DFT results

Compound  Space group  Method  Calculated VBM–CBM gap [eV]  experimental value
GeTe₂Se₂S₆O₁₈F₆  P1̄  HSE06+D3  2.09  -
Y2O2(O2)  C2/m  HSE06  5.74  -
Sc₄SbSeBr₄  P3m1  r2SCAN  0.00  -
MnSi₃P₅  P1  HSE06  1.57  -
Li₄C₄As  P2₁/m  PBEsol  0.00  -
Cs₅Ta₂Nb₃O₁₀F₁₀  I4/m  an optimally tuned hybrid with spin-orbit coupling  5.04  -
brookite (titanium(IV) oxide)  -  HSE06  3.87  band gap 3.0 eV (brookite)
La₂AgAuO₆  C2/m  HSE06  1.87  -
calcium metavanadate  C2/m  DD-r2SCANH  4.81  -
SiTe₂O₈  P2₁  HSE06  3.30  -
Ag₂GeCl₆  P3̄1m  HSE06  1.19  -
TiTaO₄  P4̄2₁m  HSE06  2.08  -
WO2  P212121  r2SCAN+U  1.34  -
boron monosulfide  R3m  HSE06+D3  2.78  BS (rhombohedral (r-BS), R-3m): optical gap 3.1 eV (powder, absorption onset at 400 nm, p-type, UV-vis absorption)
strontium pernitride  I4/mmm  r2SCAN+rVV10  0.00  -
arsenic(V) chloride  Pmmn  HSE06  2.39  -
LiAg₂SbSeS₃  Pc  DD-r2SCANH with spin-orbit coupling  2.02  -
Ca₃MgS₄  P4/mmm  r2SCANh  3.42  -
AgZn₂GaSe₄  Pc  DD-RSH-CAM with spin-orbit coupling  2.18  -
Zr₂V₃Ni  R3̄m  r2SCAN  0.00  -
zinc gallium oxide  R3̄  HSE06  4.06  -
cadmium(II) telluride  -  r2SCAN+rVV10  1.17  band gap 1.51 eV (single crystal, 300 K, optical absorption)
MgGe₃Te₄  Cm  HSE06  0.52  -
LaBi₂Te₄I  R3m  HSE06  1.44  -